DFT results

DSH run on monoclinic RuO₄ (space group C2/c, no. 15) finished: calculated smallest direct gap = 5.758 eV
WC run on half-Heusler ZrNiSn (space group F-43m) finished: calculated smallest direct gap = 0.885 eV [lab value: smallest direct gap 1.0 eV (half-Heusler, single crystal, optical reflectivity with Kramers-Kronig analysis)]
evGW0@r2SCAN run on monoclinic C₄HN₅ (space group P2₁/c, no. 14), uniaxial ε_[100] = +1.5%, ε⊥ = 0 finished: calculated smallest direct gap = 7.299 eV
LC-ωPBE run on Pd3V2S8 (space group P-3m1) finished: calculated smallest direct gap = 6.980 eV
GW (G0W0 from r2SCAN) run on trigonal LaNaSeSO₈ (space group P3m1, no. 156) finished: calculated smallest direct gap = 7.670 eV
non-SCC DFTB+LJ (tight binding) run on triclinic C₂₀H₁₉NO₄ (space group P1̄, no. 2), -1.2% biaxial strain parallel to (010) finished: calculated smallest direct gap = 2.355 eV
B3PW91 run on monoclinic MgSiS₃ (space group C2/c, no. 15) finished: calculated smallest direct gap = 3.524 eV
PBEsol run on monoclinic K₂Hg₂STeSe (space group Cm, no. 8) finished: calculated smallest direct gap = 0.519 eV
DSH run on orthorhombic ScIn₃AlN₅ (space group Imm2, no. 44), +3% (001) biaxial strain, out-of-plane dimension fixed finished: calculated smallest direct gap = 1.585 eV
GW (G0W0 from HSE06) run on CuAu-ordered CuInS2 (space group P-4m2), +1.6% biaxial strain in the (001) plane finished: calculated smallest direct gap = 0.934 eV, median energy of the optical transitions = 5.553 eV [lab value: unstrained CuInS2 (I-42d): band gap 1.53 eV (bulk)]
HSE06+D3(BJ) run on XeC2O4F2 (space group C2/m), -3% biaxial strain in the (100) plane finished: calculated smallest direct gap = 5.507 eV, mean in-plane stress, positive in tension = -0.310 GPa
DD-PBE0 run on Rb2NaTa3O9 (space group P-3m1), on the lattice of K2NaTa3O9 finished: calculated smallest direct gap = 3.879 eV
DD-PBE0 run on Al6Se5S (space group P3m1), +3% biaxial strain in the (0001) plane finished: calculated smallest direct gap = 2.483 eV
HSE06 run on orthorhombic Pb₂ZnHgTe₄ (space group Cmmm, no. 65) finished: calculated smallest direct gap = 0.675 eV
vdW-DF2 run on trigonal LaLiCdAs₂ (space group P3m1, no. 156) finished: calculated smallest direct gap = 0.615 eV
DSH run on orthorhombic Cs₂TiI₃Cl₃ (space group Fmm2, no. 42) finished: calculated smallest direct gap = 3.357 eV
PBEsol run on CuNbO3 (space group R-3) finished: calculated smallest direct gap = 1.207 eV [lab value: CuNbO3 (C2/m): smallest direct gap 2.09 eV (powder, diffuse reflectance)]
evGW@r2SCAN run on CaAg2S2 (space group P-3m1) finished: calculated smallest direct gap = 2.139 eV, median energy of the optical transitions = 6.729 eV
LDA run on trigonal BeZn₂Se₂Te (space group P3m1, no. 156), +2.25% (101̄0) biaxial strain, out-of-plane dimension fixed finished: calculated smallest direct gap = 0.265 eV
PBEsol run on rhombohedral SrAl₂ZrO₆ (space group R32, no. 155) finished: calculated smallest direct gap = 3.595 eV
TASK run on trigonal Mg₄ZnHgAs₄ (space group P3m1, no. 156), -4.5% uniaxial strain parallel to [0001] finished: calculated smallest direct gap = 0.977 eV
r2SCAN run on monoclinic Ge₂S₅ (space group C2/m, no. 12) finished: calculated smallest direct gap = 1.405 eV
HSE06 run on monoclinic ordered Cd₀.₆Zn₀.₄Te (space group Cm, no. 8), +1.6% biaxial strain parallel to (100) (remark: doubtful: the k-mesh, or the interpolation on it, may be too coarse) finished: calculated smallest direct gap = 1.578 eV [lab value: Cd0.6Zn0.4Te (alloy, F-43m): band gap 1.84 eV (film, 4.5 K, exciton photoluminescence plus binding energy)]
HSE06 run on GeHfO3 (space group Pm-3m), at 3 GPa finished: calculated smallest direct gap = 2.865 eV